DFT results

Formula, Symmetry, System, experimental value, Functional, Remark, Highest Γ-point phonon frequency [cm^-1]
B2 N4 Sc1 Y1, P4/mmm, -, -, PET-OMAD-S (machine-learned potential), without LO-TO splitting, 943
La1 Nb1 O6 Sn2, C2/m, -, -, MACE-MPA-0 (machine-learned potential), without LO-TO splitting, 716
ZrMoN2, P-3m1, -, -, MACE-MPA-0 (machine-learned potential), without LO-TO splitting, 478
L10 FePd, P4/mmm, at 10 GPa, -, DFT (PBE), without LO-TO splitting, 272
Ru, -, -, -, GFN1-xTB (tight binding), without LO-TO splitting, 200
K1 Nb1 Se2, P6₃/mmc, -, -, DFT (PBE), without LO-TO splitting, 296
cubic diamond (C), -, -1% uniaxial strain along [001], "unstrained C (diamond, Fd-3m): highest zone-centre phonon = 1332 cm⁻¹ (single crystal, T2g, Raman)", non-SCC DFTB (tight binding), without LO-TO splitting, 1388
Y3CF5, P-62m, -, -, SevenNet-l3i5 (machine-learned potential), without LO-TO splitting, 425
S3 Sn1 Zn1, R3̄, -, -, PET-OMat-S+D3(BJ) (machine-learned potential), without LO-TO splitting, 354
wurtzite InAs, -, +0.75% shear strain between [1-100] and [11-20], "InAs (P63mc): highest zone-centre phonon = 217.2 cm⁻¹ (nanostructure, 78 K, Raman scattering)", DFT-LDA, without LO-TO splitting, 217
cubic InN, -, -2.4% biaxial strain in the (001) plane, "InN (F-43m): highest zone-centre phonon = 457 cm⁻¹ (film, Raman scattering)", DFT (PBE), without LO-TO splitting, 461
Cl1 K1 O4, F4̄3m, -, -, PET-OMat-S (machine-learned potential), without LO-TO splitting, 1016
rhombohedral Ni₃S₂, -, -1.5% biaxial strain in the (0001) plane, unstrained Ni3S2 (R32): highest zone-centre phonon = 351 cm⁻¹ (Raman), DFT (PBE), without LO-TO splitting, 362
BN, P-6m2, +1% biaxial strain in the (0001) plane, "unstrained BN (hexagonal, AA' stacking, P63/mmc): highest zone-centre phonon = 1367 cm⁻¹ (infrared spectroscopy)", DFT-LDA, without LO-TO splitting, 1342
MoSnSi, P3212, "-3% biaxial strain in the (0001) plane, other dimensions held", -, r²SCAN+D3(BJ), without LO-TO splitting, 367
rock-salt AgBr, Fm-3m, +0.5% biaxial strain in the (111) plane, "unstrained AgBr (Fm-3m): highest zone-centre phonon = 85 cm⁻¹ (25 K, far-infrared reflection)", DFT (PBEsol), without LO-TO splitting, 87
Ni1 Pd1 Si1, F4̄3m, -, -, DFT (PBEsol), without LO-TO splitting, 369
Pb1 Se1, -, sheet, -, MACE-MPA-0 (machine-learned potential), without LO-TO splitting, 159
Al1 Ga2 In1 O6, R3, -, -, MACE-MPA-0 (machine-learned potential), without LO-TO splitting, 647
CoNiAl2, P4/mmm, +1.2% biaxial strain in the (100) plane, -, PET-OMAD-S (machine-learned potential), without LO-TO splitting, 361
Fe3Sb, Pm-3m, -, -, PET-OMat-S (machine-learned potential), without LO-TO splitting, 248
C2 Si1 Sn1, R3m, +2.4% biaxial strain in the (0001) plane, -, PET-OMAD-S (machine-learned potential), without LO-TO splitting, 772
Au6SnGe, Pmm2, -, -, PET-OMAD-S (machine-learned potential), without LO-TO splitting, 141
Al1 As1 In2 P2, I4̄m2, -, -, MACE-MPA-0 (machine-learned potential), without LO-TO splitting, 378